Simulation summary

When MoTe2 in P21/m (+4.5% biaxial strain in the (001) plane) is calculated with PBE+D3(BJ), the maximum first-shell bond length around molybdenum is 3.038 angstrom and the strain component in the direction normal to (001) is -3.568 %.
When L10 PdFe in P4/mmm, no. 123 is calculated with RPBE, the DOS within ~0.2 eV of E_F is 0.731 states/eV per atom, the Fermi velocity averaged over the Fermi surface is 4.416 10⁵ m/s, the degree of spin polarisation around E_F is -59.72 % and the maximum atom-resolved spin moment is 3.020 Bohr magnetons. Measurements on PdFe (P4/mmm) find an ordered moment of 3.01 μB (for Fe, extrapolated from room temperature to 0 K, by neutron diffraction).